{"compound": "LiO₂", "space_group": "#227", "method": "WC", "calculated bandgap [eV]": 0.00}
{"compound": "HfZrN2", "space_group": "P4/mmm", "system": "on the lattice of HfTiN2", "method": "RPBE", "calculated bandgap [eV]": 0.00}
{"compound": "H4MgZnO4", "space_group": "C2/m", "system": "+0.75% uniaxial strain along [010]", "method": "LDA", "calculated bandgap [eV]": 3.26}
{"compound": "Li₂TaSbO₆", "space_group": "#146", "system": "at 6 GPa", "method": "HSE06@PBE", "calculated bandgap [eV]": 4.96}
{"compound": "Pb₆S₃SeTe₂", "space_group": "#10", "system": "(001)-plane biaxial strain: +3%", "method": "HSE06@PBE", "calculated bandgap [eV]": 0.46}
{"compound": "SnSSe", "space_group": "#164", "observed": "SnSSe (alloy, P-3m1): band gap 1.59 eV (nanostructure, diffuse reflectance)", "method": "GW (G0W0@PBE)", "calculated bandgap [eV]": 1.33}
{"compound": "NaTaSO₂", "space_group": "#123", "system": "+2% biaxial strain in (110), no Poisson relaxation", "method": "GW (G0W0@PBE)", "calculated bandgap [eV]": 2.33}
{"compound": "TiMo2Si6", "space_group": "C222", "system": "+1.5% shear strain between [010] and [001]", "method": "PBEsol", "calculated bandgap [eV]": 0.00}
{"compound": "ordered AlTe₀.₅Se₀.₅", "space_group": "#160", "method": "PBE+D3(BJ)", "calculated bandgap [eV]": 0.99}
{"compound": "InGa4Sb5", "space_group": "Imm2", "method": "LDA", "calculated bandgap [eV]": 0.00}
{"compound": "TiTaRu₂", "space_group": "#123", "system": "(110)-plane biaxial strain: +2%", "method": "r²SCAN", "calculated bandgap [eV]": 0.00}
{"compound": "hexagonal YAlO₃", "space_group": "#194", "method": "HSE06@PBE", "calculated bandgap [eV]": 5.42}